According to DFT (LDA), a slab cut parallel to the (0001) plane of Li (t ≈ 10 Å, outermost Li atoms replaced with Au) has a density of states within about 0.2 eV of the Fermi energy of 0.336 states/eV per atom. According to PET-OMAD-S (machine-learned potential), Nb substituting for Zr in ZrCo2 (Fd-3m) (1 in 8) has a ΔE_sub of 0.6 eV. At the DFT-PBEsol level, a Te atom occupying an As lattice site in ordered LiZnAs0.75P0.25 (P-43m) (1/6 substitution) shows a computed largest E_g near the Fermi energy of 0.398 eV and a computed occupied-unoccupied gap of 0.000 eV. According to HSE06@PBE, Cd2ZnSe3 (I-4m2) has a computed electronic band gap of 1.5 eV. Measurements on Cd2ZnSe3 (alloy, P63mc) find a band gap of 1.99 eV (295 K, photoluminescence).